Ga3 In1 O6 in R-3 by r2SCAN => volume 10.4 Å³ per atom
Cu2 La1 Li1 O4 in I4/mmm by r2SCAN+U => volume 12.0 Å³ per atom
Ba2 Ge4 Se7 Te3 in Cc by r2SCAN+rVV10 => volume 31.1 Å³ per atom
Sb1 Te1 in P-3m1 by rev-vdW-DF2 => volume 32.4 Å³ per atom
silicon ditelluride in Ibam by r2SCAN => volume 37.6 Å³ per atom
Al3 Mn1 Ru1 in P4mm by r2SCAN => volume 13.8 Å³ per atom
Na1 S2 Sc1 in R-3m by r2SCAN+rVV10 => volume 19.8 Å³ per atom
Ag1 Al1 P2 S6 in P-31c by HSE06+D3 => volume 19.6 Å³ per atom
Be4Ge3O10 in Pmn21 by r2SCAN => volume 8.2 Å³ per atom
S6 Sb1 Y6 in R-3 by r2SCAN => volume 24.2 Å³ per atom
Cd2 O3 Tl2 in P21/c by HSE06 => volume 19.0 Å³ per atom
Ba1 K1 S3 Y1 in C2/m by r2SCAN => volume 28.2 Å³ per atom
As1 P1 Pt1 in P213 by r2SCAN+rVV10 => volume 16.7 Å³ per atom
As1 Cd1 K1 in Pbca by r2SCAN => volume 29.7 Å³ per atom
Mg5 Pd1 Sr1 in Cmcm by r2SCAN => volume 24.0 Å³ per atom
Si6 Ta1 W2 in I4/mmm by r2SCAN => volume 13.8 Å³ per atom
As4 B5 P1 in I-4 by r2SCAN => volume 13.2 Å³ per atom
Ga1 O8 Sb1 Zr2 in Immm by r2SCAN => volume 11.9 Å³ per atom
Al4 Ge2 Ni1 Tb1 in R-3m by r2SCAN => volume 18.5 Å³ per atom
Cu8 Li15 Mg1 Sn8 in F-43m by r2SCAN => volume 15.5 Å³ per atom
Sc5SiSe4 in I4/m by r2SCAN => volume 20.5 Å³ per atom
Tl4Al3Si3O12F in P-43n by r2SCAN => volume 17.2 Å³ per atom
2H-barium nickelate in P63/mmc by r2SCAN+U+rVV10 => volume 13.0 Å³ per atom [expt.: volume = 13.20 Å³/atom (diffraction)]
C1 N2 Nb4 in P2/m by r2SCAN => volume 12.1 Å³ per atom
Bi1 Sb1 Zn1 in P41212 by r2SCAN+rVV10 => volume 32.6 Å³ per atom
Ag1 In4 Rh5 in P4/m by r2SCAN => volume 16.3 Å³ per atom
Al1 Cu1 Se1 Te1 in Cc by r2SCAN+rVV10 => volume 24.1 Å³ per atom
Ir1 Li2 Sb1 in F-43m by r2SCAN+rVV10 => volume 14.9 Å³ per atom
Ti6NbN7 in R-3, no spin by r2SCAN => volume 9.7 Å³ per atom
VTeCl3OF4 in Cm by r2SCAN+rVV10 => volume 18.2 Å³ per atom
Ge2 Hf2 N10 Sc3 Ti2 in P-3m1 by r2SCAN+rVV10 => volume 11.1 Å³ per atom
C5 Mg1 Si5 in P3m1 by r2SCAN => volume 10.8 Å³ per atom